cubic CsCdCl3 / GGA-PBEsol / Debye temperature from elastic constants: 215.9 K
orthorhombic Ga2AlN3 (space group #71) / GGA-PBEsol / Debye temperature from elastic constants: 812.8 K
orthorhombic PtFeNi2 (space group #47) / MACE-MPA-0 (machine-learned potential) (remark: not the ground state) / Debye temperature from elastic constants: 365.3 K
tetragonal Ga2MoO6 (space group #136) / r²SCAN / Debye temperature from elastic constants: 639.1 K
tetragonal CsRbH2 (space group #123) / GGA-PBE / Debye temperature from elastic constants: 162.4 K
BAl3Sb2As2 (space group Amm2) / GGA-PBEsol / Debye temperature from elastic constants: 341.4 K
monoclinic AlB2N2P (space group #8) / PBE+D3(BJ) / Debye temperature from elastic constants: 653.9 K
L12 Ni3Mn (space group Pm-3m) / r²SCAN / Debye temperature from elastic constants: 496.1 K
orthorhombic Ga3PAsSb (space group #44) / r²SCAN (remark: doubtful: the result may have an error that comes from the set-up or the analysis) / Debye temperature from elastic constants: 310.2 K
monoclinic Al3Ga3P2As4 (space group #8) / PET-OMat-S (machine-learned potential) / Debye temperature from elastic constants: 378.2 K
hexagonal SrGa2 (space group #191) / PW91 / Debye temperature from elastic constants: 281.9 K
cubic SiPb (space group #216) / SevenNet-l3i5 (machine-learned potential) / Debye temperature from elastic constants: 165.9 K
trigonal Mg4S2SeTe (space group #156) / GGA-PBE / Debye temperature from elastic constants: 263.5 K
trigonal Al2AsSb (space group #156) / DFT-LDA / Debye temperature from elastic constants: 319.5 K
tetragonal LiAgCl2 (space group #123) / GGA-PBEsol / Debye temperature from elastic constants: 226.5 K
tetragonal PbCuO2 (space group #123) / GGA-PBE / Debye temperature from elastic constants: 320.2 K
monoclinic SnGeSi10 (space group #8) / SevenNet-0 (machine-learned potential) / Debye temperature from elastic constants: 423.6 K
cubic Pd3In (space group #221) / PET-OMAD-S (machine-learned potential) / Debye temperature from elastic constants: 258.6 K
rock-salt ZnO (space group Fm-3m) / DFT-LDA / Debye temperature from elastic constants: 512.9 K; vs observed: ZnO (P63mc): Debye temperature 415 K
monoclinic Al4NPAs2 (space group #8) / PET-OMat-S (machine-learned potential) / Debye temperature from elastic constants: 477.2 K
orthorhombic HfO2 (space group #29) / GGA-PBE / Debye temperature from elastic constants: 480.9 K; vs observed: HfO2 (P21/c): Debye temperature 484 K (polycrystal, from elastic constants, from sonic-resonance elastic moduli)
Ge11C (space group Cm) / SevenNet-0 (machine-learned potential) / Debye temperature from elastic constants: 218.2 K
OsSe2 (space group Pnnm) / r²SCAN / Debye temperature from elastic constants: 390.5 K
hexagonal TaN (space group #194) / GGA-PBEsol / Debye temperature from elastic constants: 583.2 K
rhombohedral MgZn4S3Se2 (space group #160) / vdW-DF-cx / Debye temperature from elastic constants: 286.0 K
body-centered cubic Mo / GGA-PBEsol / Debye temperature from elastic constants: 467.3 K; vs observed: Debye temperature 450 K (bcc)
Heusler Rh2CuSn / GGA-PBE / Debye temperature from elastic constants: 332.4 K
chalcopyrite LiInS2 (space group I-42d) / GGA-PBEsol / Debye temperature from elastic constants: 253.3 K
rhombohedral Mg2ZrTiS6 (space group #146) / GGA-PBE / Debye temperature from elastic constants: 388.9 K
monoclinic InGaAlN3 (space group #8) / PET-OMat-S (machine-learned potential) / Debye temperature from elastic constants: 563.8 K
tetragonal PbSnO3 (space group #99), same cell size and shape as PbTiO3 / rev-vdW-DF2 / Debye temperature from elastic constants: 376.2 K
orthorhombic In4As3Sb (space group #38) / PET-MAD-S 1.6+D3(BJ) (machine-learned potential) / Debye temperature from elastic constants: 212.4 K